Calculated properties

K2N2O3S3 in #6
functional: revPBE
electron effective mass: 1.36 electron masses

Na2CrO4 in Cmcm
functional: r2SCAN
remark: doubtful
electron effective mass: 3.33 electron masses

ordered Ba0.5Ca0.5TiO3 in #225, biaxially strained by +1.2% in the (001) plane
functional: PBEsol
electron effective mass: 0.55 electron masses

BiNbO6Pb2 in #38
functional: r2SCAN
electron effective mass: 0.59 electron masses

SnSiO4 in P63
functional: PBEsol
electron effective mass: 0.59 electron masses

Ba2O6PbZr in #225
functional: PBE
electron effective mass: 0.37 electron masses

trigonal Se in #154, -2.25% axial strain in the [11-20] direction
functional: LDA
electron effective mass: 0.08 electron masses

Al2InN3 in #164
functional: PBE
electron effective mass: 0.36 electron masses

AgCu7O4 in #10, under biaxial strain of +1.5% in the (010) plane, other dimensions fixed
functional: PBEsol
remark: doubtful: the k-points may have missed a band edge, or a crossing of bands
electron effective mass: 1.05 electron masses

Br2F2PbSn in #99
functional: LDA
electron effective mass: 0.39 electron masses

perovskite F3KMg
functional: PBEsol
electron effective mass: 0.51 electron masses

ISSb in #62
functional: r²SCAN+D3(BJ)
electron effective mass: 0.35 electron masses

ordered Cd0.75Zn0.25Te0.5Se0.5 in #38, -2.4% axial strain in the [001] direction
functional: GLLB-SC
electron effective mass: 0.09 electron masses

ZrSn3S8 in R-3m
functional: r2SCAN
electron effective mass: 0.46 electron masses

Al2B3N5 in #160, +3% axial strain in the [0001] direction
functional: PBE
electron effective mass: 0.47 electron masses

S4Se2Zr3 in #2
functional: r²SCAN+D3(BJ)
remark: doubtful
electron effective mass: 0.60 electron masses

I4PbZn in #166
functional: PBE+D3(BJ)
electron effective mass: 0.40 electron masses

CdMoO6Te in #113
functional: GLLB-SC
electron effective mass: 1.84 electron masses

ordered Sc0.5In0.5N in #166
functional: PBEsol
electron effective mass: 0.40 electron masses

KNaCl2 in P-3m1
functional: TASK
electron effective mass: 0.49 electron masses

In4TeSe2S in Cm
functional: PBE
electron effective mass: 0.96 electron masses

B1 FRb
functional: RPBE
electron effective mass: 0.51 electron masses

AgCsF6InRb in #216
functional: PBE
electron effective mass: 0.44 electron masses

GaInO6Zn3 in #160, +1% axial strain in the [0001] direction
functional: LDA
electron effective mass: 0.15 electron masses
measured: unstrained GaInO6Zn3 (R-3m): electron mass 0.2 m_e (Seebeck coefficient against carrier density)